C10H22I2N10NiS2 (P-1): theory against experiment

Volume. Calculations give 11 Å³/atom with r2SCAN+rVV10. In the lab it is 11.68 Å³/atom (293 K, diffraction).